Q: What does LDA give for Ge3Si3N8 (R3) (remark: without LO-TO splitting)?
A: The highest Γ-point phonon frequency is 911 1/cm.

In experiments on Au (Fm-3m), the C44 is 42.6 GPa (single crystal, 300 K), the Poisson's ratio is 0.44 (293 K), the longitudinal speed of sound is 3281 m/s (fcc, 293 K), the transverse speed of sound is 1.194 km/s and the Debye temperature is 175 K (resistivity, electrical conductivity).
Task: estimate the optB86b-vdW result for Au (Fm-3m).
Answer: elastic tensor component C44 32.23 GPa, Hill-averaged Poisson ratio 0.435, v_L (polycrystal) 3.168 km/s, polycrystalline transverse sound velocity 1.075 km/s and Debye temperature derived from elastic moduli 140.2 K

As measured, unstrained SnO (P4/nmm) has a volume of 18.13 Å³/atom (296 K, diffraction).
Q: What does LDA give for romarchite (SnO) (+0.8% biaxial strain in the (100) plane)?
A: The average volume per atom is 16.8 Å3/atom.

Task: estimate the PBEsol+D3(BJ) result for Ge₂SiC (P-4m2) (+1% biaxial strain in the (100) plane).
Answer: electronic DOS in a window of about ±0.2 eV centered on the Fermi energy 0.063 states/eV per atom

Task: estimate the MACE-MPA-0 (machine-learned potential) result for MoNbN₂ (P-6m2) (at 7.5 GPa).
Answer: average volume per atom 10.3 Å3/atom

Task: estimate the PBE result for CoMnTl₂Br₆ (P-3m1) (+1.5% biaxial strain in the (0001) plane).
Answer: cell parameter a 7.580 Å, c-axis lattice parameter 6.340 Å, density 5.274 g/cm^3, mean nearest-neighbour distance 2.777 Å, smallest first-neighbour distance of thallium 3.440 Å and distance from Tl to its farthest first-shell neighbor 3.820 Å

Task: estimate the LDA result for PtHfS₄ (P2/m) (+0.75% biaxial strain in the (100) plane).
Answer: calculated smallest direct gap 0.808 eV

Q: What does PBE give for Ge₃SSeTe (Cm) (+2.4% uniaxial strain along [001], other dimensions held)?
A: The mean nearest-neighbour distance is 2.620 Å, the smallest first-neighbour distance of sulfur is 2.498 Å and the distance from S to its farthest first-shell neighbor is 2.558 Å.

Task: estimate the PBE+D3(BJ) result for TaSnS2Te2 (P-6m2).
Answer: electronic DOS in a window of about ±0.2 eV centered on the Fermi energy 0.567 states/eV per atom

Q: What does PBE give for a sheet of CdI2?
A: The CBM depth below vacuum is 3.68 eV.

Task: estimate the r2SCAN result for h-BN (P63/mmc) (+2.4% biaxial strain in the (0001) plane).
Answer: conduction-band effective mass 0.54 m_e

Q: What does LDA+U give for WZrFe₂O₈ (Amm2) (remark: not the ground state)?
A: The magnetic moment per atom is 0.83 Bohr magnetons per atom.

Q: What does PBE give for MoHfBaO₆ (F-43m) (remark: doubtful)?
A: The softest optical mode frequency at q = 0 (negative if unstable) is 31.94 1/cm.

Measurements on CsF (Fm-3m) find a static permittivity of 8.108 (300 K).
Task: estimate the PBEsol result for rock-salt CsF (Fm-3m).
Answer: static dielectric constant κ 9.4

When ZnO (P63mc) is measured, the highest zone-centre phonon is 552 cm⁻¹ (the silent B1 mode, at 10 K, by inelastic neutron scattering, on a single crystal).
Task: estimate the rigid-ion Morse (force field) result for ZnO (remark: without LO-TO splitting).
Answer: highest Γ-point phonon frequency 658 1/cm

Task: estimate the PBEsol result for GeSi₄ (R3m).
Answer: reciprocal of the direction-averaged inverse hole effective mass 0.189 m_e

Measurements on Cs2CO3 (P21/c) find a formation enthalpy of -274.2 kcal/mol (298 K).
Task: estimate the PBEsol result for Cs₂CO₃ (P6₃/mcm).
Answer: E_form -1.73 eV per atom

Q: What does PET-MAD-S 1.6 (machine-learned potential) give for HgMgSe₂ (R-3m)?
A: The E_form is -0.72 eV per atom.

In experiments on ZnCl2 (phase not stated), the density is 2.907 g/cm³ (298 K).
Task: estimate the rVV10 result for ZnCl₂ (R-3m).
Answer: density 3.487 g/cm^3, mean nearest-neighbour distance 2.498 Å, cell parameter a 3.602 Å, c-axis lattice parameter 17.32 Å and mean Zn-site bond distance (CN = 6) 2.498 Å

Q: What does AM05 give for SnPb₂O₄ (P4₂/mbc) (remark: doubtful)?
A: The reciprocal of the direction-averaged inverse hole effective mass is 1.391 m_e.

Q: What does RPBE give for VMn2 (P-3m1)?
A: The density of states at the Fermi energy is 1.187 states/eV per atom and the average Fermi velocity is 3.255 10⁵ m/s.

Task: estimate the PBE result for TaC₂ (P6/mmm).
Answer: average volume per atom 9.2 Å3/atom

Task: estimate the PET-OMat-S (machine-learned potential) result for Sn₃Ge₂SiN₈ (C2/m).
Answer: Hill-averaged shear modulus G_H 117.2 GPa and VRH-averaged elastic modulus E 291.7 GPa

Q: What does PET-OMat-S (machine-learned potential) give for ZrGeSi₂O₈ (C2/m) (at 8 GPa)?
A: The average volume per atom is 9.4 Å3/atom.

Task: estimate the LDA result for Si₇C (P-43m) (-4.5% biaxial strain in the (001) plane).
Answer: average volume per atom 16.0 Å3/atom

Q: What does r2SCAN give for HfSi5C3Ge3 (Pm) (remark: doubtful: it includes the strain energy of another functional's geometry)?
A: The E_form is 0.24 eV per atom.

Task: estimate the PBE result for SiGe (Cm) (on the lattice of SiSn).
Answer: mean nearest-neighbour distance 2.578 Å and mean Ge-site bond distance (CN = 4) 2.643 Å

Task: estimate the PBEsol result for Cs2AgYBr6 (Fm-3m).
Answer: calculated smallest direct gap 3.617 eV

Q: What does PBE+D2 give for MnFe2Co (Pmmm) (remark: doubtful)?
A: The electronic DOS in a window of about ±0.2 eV centered on the Fermi energy is 1.051 states/eV per atom, the average Fermi velocity is 2.924 10⁵ m/s, the spin polarization near the Fermi level is -21.02 % and the maximum local spin moment is 2.255 μB.

Q: What does AM05 give for NbCrO₄ (Pmn2₁)?
A: The magnetic moment per atom is 0.49 Bohr magnetons per atom.

Q: What does LDA give for HgBrI (P-4m2)?
A: The average volume per atom is 33.6 Å3/atom.

Task: estimate the HSE06@PBE result for Sn₂As₂O₇ (P2₁/c).
Answer: calculated smallest direct gap 3.261 eV